At the r2SCAN level, Ga substituting for Zn (Ga_Zn) (site 1 of 2) in 4H-zinc sulfide (1 out of 16) shows a ΔE_sub of 1.94 eV. According to PBEsol, V2AlGaO6 (R3, rhombohedral) has a net magnetization of 0.40 μB per atom. According to HSEsol, a (001) film of ScN (about 9 Å thick, with Y for the outermost Sc) has a theoretical energy band gap of 1.00 eV. According to mBJ, hafnium germanate (Pmn2_1, orthorhombic) has a theoretical energy band gap of 6.42 eV. At the PBEsol level, CoFe (P21/m) shows a DOS within ~0.2 eV of E_F of 0.902 states/eV per atom, a mean Fermi velocity ⟨v_F⟩ of 3.276 10⁵ m/s, a degree of spin polarisation around E_F of -62.59 % and a maximum site-projected spin moment of 2.552 μB. Measurements on Fe0.5Co0.5 (B2, Pm-3m) find an ordered moment of 3 μB (for Fe, ordered alloy, approximate value, polarised neutron diffraction). At the PW91 level, InGaNAs (R3m, rhombohedral) (remark: doubtful: it includes the strain energy of another functional's geometry) shows a ΔE_f of 0.20 eV/atom. At the rev-vdW-DF2 level, GeSb2Se4 (R3m) shows a length of lattice vector a of 4.034 angstrom and a c-axis length of 38.82 angstrom. According to PBEsol, a neutral Si vacancy in Si2N2O (Cmc21) (30-atom cell, from the pure elements) (remark: doubtful: it includes the strain energy of another functional's geometry) has a formation enthalpy of 13.09 eV. According to RPBE, the (11-20) surface of RhPt (R-3m) (9.5 Å film) has a theoretical energy band gap of 0.00 eV. At the LDA level, the gallium nitride(10-10) surface (5.6 Å thick film) shows a theoretical direct gap E_g,dir of 2.060 eV. Experiment gives bulk GaN (wurtzite, P63mc) a band gap of 3.4 eV (optical). At the r2SCAN level, the (010) surface of Ge2ScSbTe5 (Cm) (11.9 Å film) shows an ionization energy of 4.80 eV. At the PBEsol level, neutral antisite Ga on the Nb sublattice (Ga_Nb) in GaNbC2 (P6_3mc, hexagonal) (pure-element reservoirs, 32-atom supercell) (remark: doubtful) shows a formation enthalpy of 3.15 eV.